Simulation summary

When rhombohedral BaZn2Sn (R-3m, rhombohedral) is calculated with SevenNet-0 (machine-learned potential) (remark: without LO-TO splitting), the maximum zone-center phonon frequency (no LO-TO splitting) is 113 cm^-1. When tetragonal HfCr5Ga2 (P-4m2, tetragonal) is calculated with MACE-MPA-0 (machine-learned potential) (remark: without LO-TO splitting), the maximum zone-center phonon frequency (no LO-TO splitting) is 223 cm^-1. When cubic Laves phase NbCr2 (+1.2% strain applied along the [110] axis) is calculated with HSE06 hybrid DFT (remark: doubtful: this method may have relaxed the cell to another structure than the given one; without LO-TO splitting), the maximum zone-center phonon frequency (no LO-TO splitting) is 428 cm^-1. We ran r²SCAN+rVV10 on monoclinic Sn2MgO2Cl2 (C2/m, monoclinic) (remark: without LO-TO splitting) and found that its maximum zone-center phonon frequency (no LO-TO splitting) is 497 cm^-1. When hexagonal InBiO2 (P6_3/mmc, hexagonal) (-2.4% (11-20) biaxial strain) is calculated with HSE06 hybrid DFT (remark: without LO-TO splitting), the maximum zone-center phonon frequency (no LO-TO splitting) is 580 cm^-1. We ran PBEsol+SOC on rhombohedral NaIBr6 (R-3, rhombohedral) (remark: without LO-TO splitting) and found that its maximum zone-center phonon frequency (no LO-TO splitting) is 206 cm^-1. We ran PET-OMAD-S (machine-learned potential) on orthorhombic InGa3As2Sb2 (Amm2, orthorhombic) (under 2 GPa pressure) (remark: without LO-TO splitting) and found that its maximum zone-center phonon frequency (no LO-TO splitting) is 240 cm^-1. We ran rVV10 on HBr phase III (under 1 GPa pressure) (remark: without LO-TO splitting) and found that its maximum zone-center phonon frequency (no LO-TO splitting) is 2149 cm^-1. We ran r²SCAN+D3(BJ) on beta-InSe (+1% strain applied along the [11-20] axis) (remark: without LO-TO splitting) and found that its maximum zone-center phonon frequency (no LO-TO splitting) is 227 cm^-1. Experiment gives unstrained InSe (P63/mmc) a highest zone-centre phonon of 227 cm⁻¹ (micro-Raman at room temperature). We ran r2SCAN meta-GGA on antiperovskite Co3CuN (remark: without LO-TO splitting) and found that its maximum zone-center phonon frequency (no LO-TO splitting) is 672 cm^-1. We ran r2SCAN meta-GGA on Ru2Al3 (I4/mmm) (-1.5% biaxial strain in the (110) plane) (remark: without LO-TO splitting) and found that its maximum zone-center phonon frequency (no LO-TO splitting) is 435 cm^-1. When chalcopyrite AgGaS2 (I-42d) (+3% biaxial strain in the (110) plane) is calculated with DFT-LDA (remark: without LO-TO splitting), the maximum zone-center phonon frequency (no LO-TO splitting) is 347 cm^-1. In experiments on unstrained AgGaS2 (I-42d), the highest zone-centre phonon is 368 cm⁻¹ (a transverse E mode). When rock-salt CaO (Fm-3m) (+1% biaxial strain in the (110) plane) is calculated with rigid-ion Morse (force field) (remark: without LO-TO splitting), the maximum zone-center phonon frequency (no LO-TO splitting) is 392 cm^-1. Experiment gives unstrained CaO (Fm-3m) a highest zone-centre phonon of 311 cm⁻¹. When orthorhombic BaPdIn2 (Cmcm, orthorhombic) is calculated with r2SCAN meta-GGA (remark: without LO-TO splitting), the maximum zone-center phonon frequency (no LO-TO splitting) is 154 cm^-1. When orthorhombic BaCu4As2 (Cmmm, orthorhombic) (in the unit cell of BaCu4P2) is calculated with DFT (PBEsol) (remark: without LO-TO splitting), the maximum zone-center phonon frequency (no LO-TO splitting) is 276 cm^-1. We ran r2SCAN meta-GGA on rhombohedral SrCaTe2 (R3m, rhombohedral) (remark: without LO-TO splitting) and found that its maximum zone-center phonon frequency (no LO-TO splitting) is 207 cm^-1.